DFT results

MnTiF6 (space group P-1) (-3% biaxial strain in the (010) plane) was studied in DFT-r2SCAN (remark: doubtful), where its electron effective mass equals 6.66 m_e.
Ba8LaYSe10 (space group P4) was studied in DFT-r2SCAN, where its density equals 5.160 g/cm³, its mean distance to the nearest neighbour equals 3.100 Å, its lattice constant a equals 10.22 Å, its lattice constant c equals 6.515 Å and its mean distance from the Se site to its first shell of neighbours equals 3.203 Å.
Within SevenNet-0 (machine-learned potential), YPdAu4 (space group Cmcm) (remark: doubtful: it relaxed to a cell whose proportions differ from the given one's by over 8%) is found to have a volume of 19.3 Å³/atom.
hexagonal Laves phase Co3Mn2Ge ((11-20) in-plane biaxial strain of -0.5%) was studied in DFT-HSE06, where its magnetic moment equals 2.24 μB/atom.
AgZnTe2 (space group Cm) was studied in DFT-r2SCAN, where its density of states within about 0.4 eV of the Fermi level equals 0.470 states/eV per atom.
Within DFT-PBEsol, MgCdZnSnS4 (space group I-4) is found to have a hole mass (harmonic mean over directions) of 0.691 m_e.
ordered Sr3Al0.5In0.5O (space group Fm-3m) ((001) in-plane biaxial strain of -1.5%) was studied in r2SCAN-L, where its density of states within about 0.2 eV of the Fermi level equals 0.858 states/eV per atom.
body-centered cubic tantalum ((111) in-plane biaxial strain of +1%) was studied in DFT-r2SCAN, where its calculated band gap equals 0.00 eV. When unstrained Ta (Im-3m) is measured, the band gap is 0 eV (a metal, no gap).